DFT results

Compound; Symmetry; Case; Method; Remark; Result; observed
Zn7SeS5Te; Cm, monoclinic; -; PBEsol+D3(BJ); -; mean electron mass 0.14 electron masses; -
Sr4Se2BrCl3; Cm, monoclinic; -; r²SCAN; -; "lowest optical phonon at the zone centre (negative if imaginary) 60.92 cm⁻¹; mean electronic relative permittivity 3.388; long-wavelength refractive index (mean over directions) 1.841"; -
BaPdGaSi2; I4mm, tetragonal; -; r²SCAN; -; "density 5.924 g/cm³; mean distance to the nearest neighbour 2.674 Å; lattice constant a 4.438 Å; lattice constant c 10.52 Å; mean distance from the Ga site to its 5 nearest neighbours 2.678 Å"; -
Rb6OPo2; P-3m1, trigonal; -; rev-vdW-DF2; -; mean electron mass 0.19 electron masses; -
Cu4TiSe4; I-42m, tetragonal; same cell size and shape as Cu4TiS4; HISS+SOC; -; calculated smallest direct gap 2.688 eV; unstrained Cu4TiSe4 (cubic, sulvanite-related 2x2x2 superstructure, F-43c): smallest direct gap 1.31 eV (powder, diffuse reflectance)
Pb4CGe3; P3m1; -; LDA; -; energy of formation 0.60 eV per atom; -
Ta6O; C2/m, monoclinic; -; BEEF-vdW; -; volume 16.6 Å³ per atom; -
Hf3InN; Pm-3m; -; r²SCAN; -; lowest optical phonon at the zone centre (negative if imaginary) 47.62 cm⁻¹; -
RaMgPH; P3m1; +1% biaxial strain in the (0001) plane, other dimensions held; rVV10+SOC; without LO-TO splitting; top optical phonon 1002 cm⁻¹; -
KBa2BiO5; Immm, orthorhombic; -1% biaxial strain parallel to (010); PBEsol; without LO-TO splitting; top optical phonon 574 cm⁻¹; -
SrCaO2; R-3m; -; PBEsol; -; static permittivity 18.0; -
Pt2CuAl3; P-3m1, trigonal; -; r²SCAN; -; "density of states within about 0.2 eV of the Fermi level 0.205 states/eV per atom; shear modulus (Hill average) 59.52 GPa; Young's modulus (Hill average) 160.6 GPa; elastic constant C11 285.8 GPa; elastic constant C12 137.5 GPa; elastic constant C13 111.4 GPa"; -